Computed values

TiNi₃Ge₂ (P6₃/mmc) by LDA -> density of states within about 0.4 eV of the Fermi level 0.719 states/eV per atom
CaCoAs2 (P4/nmm), at 6 GPa by r2SCAN+rVV10 -> density of states within about 0.2 eV of the Fermi level 0.648 states/eV per atom
Mg₂AlSi₂ (Immm), uniaxial strain ∥ [010]: -0.8% by HSE -> density of states within about 0.2 eV of the Fermi level 0.282 states/eV per atom, energy relative to the unstrained cell 0.504 meV/atom, uniaxial stress, positive in tension -1.236 GPa
Sc₂Si₄O₁₁ (P1̄), uniaxial strain ∥ [100]: -1.6% by r2SCAN+D3(BJ) -> lattice constant a 5.204 Å, lattice constant b 5.301 Å, lattice constant c 9.851 Å, density 2.606 g/cm³, mean distance to the nearest neighbour 1.662 Å, shortest distance from Sc to its first shell of neighbours 1.815 Å
Zr5C4O (R-3m) by HSE -> volume 12.8 Å³/atom
CaMg₂BN₃ (I4/mmm) by HSE -> calculated smallest direct gap 1.666 eV
Ag₈In₂Sb (C2/m) by GGA-PBEsol -> formation energy 0.06 eV/atom
C16H10HgN4S4 (C2), -1.6% biaxial strain in the (001) plane by HSE06+D3 -> calculated smallest direct gap 3.523 eV
Mn₃S₂Te (P6₃mc), using the Mg₃S₂Te cell parameters by HSE -> calculated band gap 1.10 eV
PtCuO₂ (P2/m) by GGA-PBEsol (remark: doubtful: the gap is so narrow that the bands may be crossed or inverted) -> calculated smallest direct gap 0.423 eV
La5P4As (Immm) by MS-B86bl -> density of states within about 0.2 eV of the Fermi level 0.050 states/eV per atom
UCuP2 (I4/mmm), +1.5% biaxial strain in the (001) plane by PBEsol+SOC (remark: doubtful) -> net magnetic moment 0.24 μB/atom; vs expt.: UCuP2 (I4/mmm): net moment = 0.245 μB/atom (by magnetic measurements, on a single crystal)
FeAgO₄ (I4̄), biaxial ε∥ = -0.8%, (100) plane by MACE-MPA-0 (machine-learned potential) -> energy relative to the unstrained cell 0.470 meV/atom, mean in-plane stress, positive in tension -0.594 GPa
Ge₆Si₅C₃ (Cm), uniaxial strain ∥ [001]: +1% by r²SCAN -> volume 16.7 Å³/atom
La₄Pt₂Pd₂As₃P (C2), biaxial ε∥ = +2%, (001) plane by N12 -> calculated band gap 0.00 eV
Mg₃Y₄Ag (P4/mmm), using the Mg₃La₄Ag cell parameters by HSEsol -> density of states within about 0.2 eV of the Fermi level 0.763 states/eV per atom